- Nb2BaO6 (Pmma, No. 51), ε_biax = +0.8% in the (010) plane: HSE06 calculated lowest direct bandgap 3.875 eV [measured: unstrained Nb2BaO6 (C2221): band gap = 3.84 eV (powder, diffuse reflectance)]
- Cd6PtSr (P4/mmm, No. 123): MACE-MPA-0 (machine-learned potential) bulk modulus K 37 GPa
- SrLi2SiTe4 (I222): HSE06 calculated E_gap 1.33 eV
- AuK2 (P6/mmm, No. 191): rMS-RPBEl electronic density of states near the Fermi level (within about 0.2 eV) 0.402 states/eV per atom, mean Fermi speed 6.270 10⁵ m/s
- Pt2Nb3Ta3 (Pmm2, No. 25): HSE06 lowest ω_opt(Γ) (< 0 if imaginary) 50.36 cm-1
- GaNi6Mg (P4/mmm, No. 123), fixed MgPt6Ga cell: r²SCAN electronic density of states near the Fermi level (within about 0.2 eV) 0.772 states/eV per atom, spin polarization P close to the Fermi level -61.62 %, largest local magnetic moment (spin contribution) 0.667 μB
- VNb2Ta2C5 (R3m, No. 160): MACE-MPA-0 (machine-learned potential) Voigt–Reuss–Hill shear modulus 193.8 GPa, Young's modulus E in the Hill approximation 486.7 GPa, elastic tensor component C11 587.6 GPa, elastic tensor component C12 194.2 GPa, elastic tensor component C13 225.9 GPa, elastic tensor component C33 526.7 GPa
- B2S2O9 (C2, No. 5), +1.5% equibiaxial strain in (001), other strain components zero: r²SCAN+D3(BJ) effective mass of electrons 0.64 m_0